We ran PBEsol on Cu3Au-type Pt3Mn (tetrahedral magnetic structure) and found that its avg. NN distance r_NN is 2.738 Å.

We ran HSE06+D3 on P2TeO8 (space group C2/m, monoclinic) and found that its calculated lowest direct band-gap energy E_dir is 3.529 eV.

We ran rVV10 on CrPd2Ag (space group P4/mmm) (at 4 GPa) and found that its V/N is 15.5 A^3/atom.

When In4NAs2Sb (space group R3m, rhombohedral) is calculated with PET-OMat-S (machine-learned potential), the V/N is 27.6 A^3/atom.

When C24H14N2O2Te2 (space group P2_1/c, monoclinic) is calculated with LDA (remark: doubtful), the hole effective mass (harmonic mean over directions) is 2.818 m0.

We ran r²SCAN on AlNi4Zr5 (space group P4/m, tetragonal) (+0.8% [110] uniaxial strain) and found that its V/N is 17.0 A^3/atom.

We ran r²SCAN on Co4CdMg2O7 (space group R3m, rhombohedral) and found that its E_f is -1.61 eV atom⁻¹.

We ran rev-vdW-DF2 on Nb2MoTe6 (space group C2/m) and found that its E_f is -0.36 eV atom⁻¹.

We ran optB88-vdW on Ba3Mg2Cu2As4 (space group P-3m1) (remark: doubtful: the gap is so narrow that the bands may be inverted) and found that its hole effective mass (harmonic mean over directions) is 0.100 m0.

When SnCoMg2 (space group P6_3/mmc, hexagonal) is calculated with PET-OMat-S (machine-learned potential) (remark: without LO-TO splitting), the highest optical phonon frequency at Γ is 275 cm^-1.

We ran PET-OMat-S (machine-learned potential) on SnCd2GeAs4 (space group C2, monoclinic) and found that its V/N is 28.0 A^3/atom.

We ran PET-MAD-S 1.6 (machine-learned potential) on AgY4Mg3 (space group P4/mmm, tetragonal) and found that its compression modulus is 45 GPa.

Experimentally, TiMgO3 (R-3) has a volume of 10.26 Å³/atom (diffraction). We ran r2SCAN+rVV10 on TiMgO3 (space group P4mm, tetragonal) and found that its V/N is 12.2 A^3/atom.

We ran HSE06+BSE on AlCuC4N4 (space group P-43m, cubic) and found that its ground-state direct-exciton binding energy is 1.749 eV, its E_opt (first bright exciton) is 2.873 eV and its real part of the complex refractive index at 589 nm with excitonic effects is 1.924.

Experimentally, C9H8BrNO2 (P-1) at ambient pressure has a volume of 11.08 Å³/atom (296 K, diffraction). When C9H8BrNO2 (space group P-1) (at 4 GPa) is calculated with MACE-MPA-0+D3(BJ) (machine-learned potential) (remark: doubtful: it relaxed to a cell whose proportions differ from the given one's by over 8%), the V/N is 9.3 A^3/atom.

When C10H6O6 (space group C2/c) is calculated with LDA, the calculated lowest direct band-gap energy E_dir is 2.405 eV.

We ran HSE06 on Cd2Ag3CuGe2S2Te6 (space group P1, triclinic) (pressure: 2 GPa) and found that its longest Cd bond length in the first coordination shell is 2.855 Å and its (V − V_0)/V_0 is -3.955 %.

We ran PBEsol on Ti3Fe2O8 (space group C2/m, monoclinic) and found that its near-Fermi-level density of states (DOS, window half-width ≈ 0.4 eV) is 0.486 states/eV per atom, its DOS spin polarization near E_F is -96.46 % and its maximum local spin moment is 3.565 μ_B.

We ran MACE-MPA-0+D3(BJ) (machine-learned potential) on Au2AlGaO4 (space group R-3m) (on the lattice of Ag2AlGaO4) and found that its stiffness matrix element C44 is 35.96 GPa, its ν_VRH is 0.331, its polycrystalline longitudinal sound velocity is 4.989 km s⁻¹, its transverse elastic wave velocity in the polycrystal is 2.509 km s⁻¹ and its Debye temperature (elastic) is 368.9 K.

Experimentally, Kr (solid) has a band gap of 11.6 eV (direct). When Kr (space group Im-3m, cubic) is calculated with LDA (VWN), the calculated VBM–CBM gap is 6.79 eV.

We ran N12 on InSnCrCl6 (space group P3) and found that its maximum local spin moment is 2.783 μ_B.

We ran PBEsol on Ti2CaO4 (space group Cmcm, orthorhombic) and found that its near-Fermi-level density of states (DOS, window half-width ≈ 0.4 eV) is 0.421 states/eV per atom.

When Ti2WMo3C6 (space group P-3m1, trigonal) is calculated with PBEsol, the stiffness matrix element C33 is 500.2 GPa, the stiffness matrix element C44 is 217.5 GPa, the ν_VRH is 0.278, the polycrystalline longitudinal sound velocity is 8.009 km s⁻¹, the transverse elastic wave velocity in the polycrystal is 4.444 km s⁻¹ and the Debye temperature (elastic) is 683.0 K.

When CoLa2CaO6 (space group R-3, rhombohedral) is calculated with LDA, the near-Fermi-level density of states (DOS, window half-width ≈ 0.2 eV) is 0.603 states/eV per atom, the DOS spin polarization near E_F is -99.76 % and the maximum local spin moment is 0.759 μ_B.